DFT results

Formula & Symmetry & Method & Elastic tensor component C$_{44}$ [GPa] & Isotropic Poisson ratio (VRH) & Aggregate compressional wave velocity V$_{P}$ [km/s] & Transverse elastic wave velocity in the polycrystal [km/s] & Debye temperature from elastic constants [K] & lab value \\
\hline
osbornite (TiN) & - & GGA-PBE & 163.0 & 0.228 & 9.936 & 5.900 & 914.7 & C44 163 GPa (cubic), Poisson's ratio 0.25, longitudinal speed of sound 9.4 km/s (Brillouin scattering), transverse speed of sound 5.72 km/s (Brillouin scattering), Debye temperature 636 K (B1, calorimetric, computed per mole of metal atoms, not per mole of all atoms, low-temperature specific heat) \\
ZnCdGaIn3O8 & R3m & MACE-MPA-0 (machine-learned potential) & 44.57 & 0.335 & 5.539 & 2.761 & 390.0 & - \\
CoMoGe & P$\bar{6}$2m & PET-OMat-S (machine-learned potential) & 101.1 & 0.313 & 5.861 & 3.059 & 427.6 & - \\
fcc Ir & - & GGA-PBEsol & 285.1 & 0.243 & 5.614 & 3.271 & 447.4 & C44 256 GPa (single crystal, 300 K), Poisson's ratio 0.262 (A1 (fcc)), longitudinal speed of sound 5380 m/s (fcc, 293 K), transverse speed of sound 3.145 km/s (298 K, quasi-isotropic), Debye temperature 430 K (fcc) \\